Simulation summary

compound, space group, case, experiment, theory, cell volume per atom [Å3/atom]
cubic In3BP4, P-43m, at 2 GPa, -, GGA-PBEsol, 20.7
monoclinic Al2B3N3P2, Cm, at 10 GPa, -, r²SCAN, 9.6
hexagonal TaMoPt2Se8, P-6m2, -1.6% uniaxial strain along [1-100], -, r2SCAN+rVV10, 21.4
monoclinic ScNbNi2, Pm, -3% uniaxial strain along [001], -, GGA-PBE, 15.3
monoclinic Hf4AgZnAl6, C2/m, -, -, MACE-MPA-0 (machine-learned potential), 17.4
Ho2Ni3B6, Cmmm, -, -, GGA-PBE, 10.4
cubic Mo2Rh, Fm-3m, -, -, MACE-MPA-0 (machine-learned potential), 17.5
rhombohedral SrAl2HfO6, R32, at 1.5 GPa, -, RPBE, 10.6
wurtzite cadmium selenide, P6_3mc, -, volume 28.05 Å³/atom (diffraction), Stillinger-Weber (force field), 27.7
copper, -, -, volume 11.60 Å³/atom (diffraction), r²SCAN, 11.4
hexagonal TaMoSe2Te2, P-6m2, +2.4% uniaxial strain along [1-100], -, optB88-vdW, 25.2
ScZnAlC2, P-4m2, at 1.5 GPa, -, GGA-PBE, 13.4